DFT results

We ran DFT-r2SCAN on cubic Ga$_{4}$Sb$_{3}$N (P$\bar{4}$3m) and found that its ΔH$_{f}$ is 0.0 eV/atom.

When monoclinic PdPt$_{3}$S$_{3}$Te (Pm) is calculated with DFT-r2SCAN, the ΔH$_{f}$ is -0.4 eV/atom.

When monoclinic BaTiO$_{2}$S (Pm) is calculated with DFT-PBE, the ΔH$_{f}$ is -2.5 eV/atom.

We ran DFT (LDA) on hexagonal ordered W$_{0.5}$Mo$_{0.5}$S$_{2}$ (P$\bar{6}$m2) (remark: doubtful: it includes the strain energy of another functional's geometry) and found that its ΔH$_{f}$ is -1.1 eV/atom.

When orthorhombic Ca$_{3}$Zn$_{4}$P$_{4}$ (Immm) is calculated with DFT-PBEsol, the ΔH$_{f}$ is -0.6 eV/atom.

When tetragonal LiFeP (P4/nmm) is calculated with DFT-r2SCAN, the ΔH$_{f}$ is -0.6 eV/atom.

When LiFePO4 (Pnma) is measured, the formation enthalpy is -1616 kJ/mol, or -2.393 eV/atom (high-temperature drop calorimetry). We ran DFT (LDA) on orthorhombic LiFePO$_{4}$ (Pnma) (remark: not the ground state) and found that its ΔH$_{f}$ is -2.3 eV/atom.

We ran MACE-MPA-0 (machine-learned potential) on orthorhombic Ca$_{2}$ScNbO$_{6}$ (Pmm2) and found that its ΔH$_{f}$ is -3.1 eV/atom.